DFT results

triclinic CuV₂O₆ (copper metavanadate) in P-1 was studied in GGA-PBEsol (remark: doubtful: the cell's symmetry or starting geometry may have kept it from a lower structure), where its lattice parameter a equals 3.590 Å, its unit-cell edge length b equals 4.956 Å, its lattice parameter c equals 6.727 Å and its calculated density equals 3.829 g cm⁻³. Experimentally, it has a = 3.543 Å (diffraction, on the paper's own axes).

orthorhombic MoNi₃ in Pmmn (biaxial ε∥ = +2.4%, (001) plane) was studied in r²SCAN, where its lattice parameter a equals 4.299 Å, its unit-cell edge length b equals 5.097 Å, its lattice parameter c equals 4.335 Å, its calculated density equals 9.511 g cm⁻³, its mean nearest-neighbour distance equals 2.492 Å and its shortest Mo–neighbor distance in the first coordination shell equals 2.501 Å. Experimentally, MoNi3 (Pmmn) has a = 4.228, b = 5.064, c = 4.448 Å (diffraction, on the paper's own axes).

triclinic CuLu₃O₆ in P-1 (uniaxially strained by -1.5% along [010]) was studied in r²SCAN, where its lattice parameter a equals 3.486 Å, its unit-cell edge length b equals 5.251 Å, its lattice parameter c equals 6.829 Å, its calculated density equals 9.304 g cm⁻³, its mean nearest-neighbour distance equals 2.009 Å and its shortest Cu–neighbor distance in the first coordination shell equals 1.839 Å.

rhombohedral CoIn₂NiSn₂ in R3m (biaxial ε∥ = -0.8%, (11-20) plane) was studied in r²SCAN, where its lattice parameter a equals 4.331 Å, its lattice parameter c equals 21.17 Å, its calculated density equals 8.405 g cm⁻³, its mean nearest-neighbour distance equals 2.637 Å, its shortest Ni–neighbor distance in the first coordination shell equals 2.654 Å and its d_max from Ni to its first coordination shell equals 2.675 Å.

monoclinic CuRh₂Ti₂Zn in C2/m was studied in r²SCAN, where its lattice parameter a equals 8.447 Å, its unit-cell edge length b equals 4.184 Å, its lattice parameter c equals 4.955 Å, its calculated density equals 8.165 g cm⁻³, its mean nearest-neighbour distance equals 2.555 Å and its β (conventional cell) equals 90.82 deg.

triclinic C₈Si₄TaZr₃ in P1 was studied in GGA-PBEsol, where its lattice parameter a equals 5.940 Å, its unit-cell edge length b equals 5.974 Å, its lattice parameter c equals 6.611 Å, its calculated density equals 5.552 g cm⁻³ and its mean nearest-neighbour distance equals 1.952 Å.

Cu2HgSiSTe3 in Cm was studied in GGA-PBEsol, where its lattice parameter a equals 8.384 Å, its unit-cell edge length b equals 8.431 Å, its lattice parameter c equals 6.983 Å, its calculated density equals 6.387 g cm⁻³, its mean nearest-neighbour distance equals 2.403 Å and its β (conventional cell) equals 125.7 deg.

Within HSE06+D3, tetragonal CHN in I4mm (1 GPa) is found to have a lattice parameter a of 4.192 Å, a lattice parameter c of 4.218 Å, a calculated density of 1.211 g cm⁻³, a mean nearest-neighbour distance of 1.105 Å, a shortest C–neighbor distance in the first coordination shell of 1.083 Å and a d_max from C to its first coordination shell of 1.149 Å. Experiment gives CHN (phase I (tetragonal, high-temperature), I4mm) at ambient pressure a = 4.63, c = 4.34 Å (diffraction).

monoclinic C₈H₄N₂S₂ in P2₁/c (1.5 GPa) was studied in HSE06+D3, where its lattice parameter a equals 3.755 Å, its unit-cell edge length b equals 15.89 Å, its lattice parameter c equals 6.847 Å, its calculated density equals 1.829 g cm⁻³, its mean nearest-neighbour distance equals 1.261 Å and its shortest H–neighbor distance in the first coordination shell equals 1.080 Å.

Within GGA-PBEsol, rhombohedral PrRbSe₂ in R-3m (0.5 GPa) is found to have a lattice parameter a of 4.300 Å, a lattice parameter c of 23.40 Å, a calculated density of 5.110 g cm⁻³, a mean nearest-neighbour distance of 3.053 Å, a shortest Se–neighbor distance in the first coordination shell of 2.935 Å and a d_max from Se to its first coordination shell of 2.935 Å. In the lab, PrRbSe2 (R-3m) at ambient pressure shows a = 4.352, c = 23.655 Å (153 K, diffraction).

Within GGA-PBEsol, monoclinic Co₄Mn₂Pt₃ in C2/m (biaxial ε∥ = -2.4%, (001) plane) is found to have a lattice parameter a of 10.78 Å, a unit-cell edge length b of 3.560 Å, a lattice parameter c of 6.025 Å, a calculated density of 14.02 g cm⁻³, a mean nearest-neighbour distance of 2.476 Å and a shortest Pt–neighbor distance in the first coordination shell of 2.544 Å.

Within r²SCAN, parkerite-type Bi₂Pd₃Se₂ (uniaxially strained by +1.5% along [001]) is found to have a lattice parameter a of 11.94 Å, a unit-cell edge length b of 8.493 Å, a lattice parameter c of 8.611 Å, a calculated density of 9.464 g cm⁻³, a mean nearest-neighbour distance of 2.577 Å and a shortest Bi–neighbor distance in the first coordination shell of 2.798 Å. In experiments on Bi2Pd3Se2 (C2/m), a = 11.748, b = 8.433, c = 8.422 Å (293 K, X-ray powder diffraction, on the paper's own axes).